Computed values

At the r²SCAN level, the (101̄1) corundum-type Ta₂Mg₄O₉ surface [P3̄c1, #165] shows a specific surface energy of 1.36 J/m^2.
According to r²SCAN, the (011̄2) Zr₃HfO surface [R3̄, #148] has a specific surface energy of 1.99 J/m^2.
According to r²SCAN+rVV10, the (001) GeSe₂ surface [Fdd2, #43] has a specific surface energy of 0.31 J/m^2.
At the r²SCAN+rVV10 level, ordered Cs₀.₇₅Na₀.₂₅Te [Immm, #71] shows a magnetic moment per atom of 0.00 μB/atom.
According to r²SCAN, the (100) surface of Zr4Fe4Ge7 [I4/mmm] (remark: on the Ge side of (100), O next to Zr, H to Fe and Zr) has an activation barrier Ea for H₂O(ads) dissociation calculated with the r2SCAN functional of 0.32 eV and a H₂O dissociated-state energy with the fragments next to each other (r2SCAN meta-GGA) of -2.44 eV.
According to r²SCAN, monoclinic Gd₂O₃ [C2/m, #12] has a particle elongation (Gibbs–Wulff construction) of 1.03, a flatness of the crystal's equilibrium form of 1.216, a percentage area of the main crystallographic form in the equilibrium habit of 25 %, a ⟨γ⟩_Wulff of 1.03 J/m^2, a formation energy of a 5 nm nanoparticle of -3.576 eV per atom and a sphericity of the equilibrium crystal shape of 0.89.
At the r²SCANh level, zinc-blende ZnS [F4̄3m, #216] shows a ΔEf of -1.03 eV per atom. Experiment gives it a formation enthalpy of -203 kJ/mol (zinc blende, 298 K).
According to the study of a defect (r²SCAN, against HSE06's band edges), a Mg interstitial (Mgᵢ) in GaN has a ΔHf of the defect at EF = E_VBM + Eg/2 in its most favorable growth limit of 2.96 eV and a formation energy of the interstitial with the Fermi level at midgap, referenced to the pure element of 2.29 eV.
At the r²SCANh level, ZrGe₁₁N₁₆ [Pm, #6] shows a calculated electronic band gap of 3.44 eV.
According to DFT-LDA, Zr₂YN₃ [P3̄m1, #164] has a K0 of 249 GPa.
At the r²SCAN level, the (201̄) face of jeppeite (Ti₆K₂O₁₃) shows a specific surface energy of 0.76 J/m^2.
According to HSE, V₂MnO₅ [Cmcm, #63] has a calculated electronic band gap of 3.49 eV.
At the r²SCAN0 level, MnSr₈Ba₇O₁₆ [C2/m, #12] shows a ΔEf of -2.75 eV per atom.
According to r²SCAN+rVV10, SnSc₃Te₂ [Immm, #71] has a magnetic moment per atom of 0.00 μB/atom.
According to r²SCAN, Cu₁₂IrO₁₆P₃ [P1, #1] has a magnetic moment per atom of 0.00 μB/atom.
According to r²SCAN+rVV10, ordered AuGa₀.₅Al₀.₅Se₂ [I4̄, #82] has a magnetic moment per atom of 0.00 μB/atom.
According to r²SCAN, BaBi3Fe3TiO12 [R3] has a V/N of 12.7 Å³ per atom.
At the DFT-LDA level, the (111) fluorite-type Sn₂Pt surface shows a work function Φ of 4.37 eV.
At the a hybrid's calculation of manganese's light (HSE06 ΔSCF on r²SCAN+U's structure, scaled to measurement) level, layered perovskite MgK₂F₄ shows a luminescence energy of divalent manganese of 1.996 eV.
According to r²SCAN, Ta₃TiC₄ [Pm3̄m, #221] has a mass per unit volume of 12.17 g cm⁻³, a ΔE vs. competing phases of 1 meV per atom, a cohesive energy of 8.19 eV per atom and a density of states at the Fermi energy of 0.29 per eV per atom.
According to r²SCAN, the (001) CuLa₂O₄ surface [Cmce, #64] has a specific surface energy of 1.00 J/m^2.
At the r²SCAN level, CuNiEr₂ [Amm2, #38] shows a K0 of 82 GPa.
At the r²SCAN level, CaNiSi2O6 [C2/c] shows a largest local moment of 1.69 Bohr magnetons, a spontaneous magnetization of 0.00 T and an energy gain of the FM state over the most stable alternative spin configuration of -3 meV per magnetic atom.
At the the study of doping limits (r²SCAN, against HSE06's band edges) level, Cu2CdSnTeSe3 [Cm] shows a p-type doping limit relative to the valence band maximum of 0.07 eV and an n-type Fermi-level limit below EC of 0.01 eV.
At the r²SCAN level, the neutral Ga vacancy (VGa) in α-cristobalite GaPO₄ shows a vacancy-induced change in total magnetic moment of 1 Bohr magnetons.
According to r²SCAN, CaAl2O(BO3)2 [R-3c] has a mass per unit volume of 2.41 g cm⁻³, a ΔE vs. competing phases of 20 meV per atom and a cohesive energy of 6.53 eV per atom.
According to r²SCAN+rVV10, SnHgSbAs [Cc, #9] has a ΔEf of 0.01 eV per atom.
According to r²SCAN, Pd₃GdAs₂ [C2/m, #12] (remark: the magnetic order is undecided) has a magnetic moment per atom of 0.00 μB/atom.
According to the study of a defect (r²SCAN+rVV10, along one configuration coordinate), a N atom occupying a Te lattice site (NTe) in B8 MgTe has a full width at half-maximum (FWHM) of the defect-related PL band at room temperature of 0.30 eV and a Huang-Rhys factor of the defect of 12.0.
According to r²SCAN, AlOsNb₆ [Pm3̄, #200] has a calculated electronic band gap of 0.00 eV.
At the r²SCAN level, the (100) surface of ZrZn [Pm-3m] shows a molecular H₂ adsorption energy (DFT, r2SCAN) of -0.51 eV.
According to r²SCAN, RhCuS₄ [P2₁/c, #14] has a V/N of 15.9 Å³ per atom.